Calculated properties

Mg2FeH6 (Fm-3m) by DFT (r2SCAN) → unit cell dimension a 6.345 Å, density 2.873 g/cc, mean distance to the closest neighbouring atom 1.701 Å; vs expt.: a = 6.447 Å (cubic, powder, diffraction), density = 2.74 g/cm³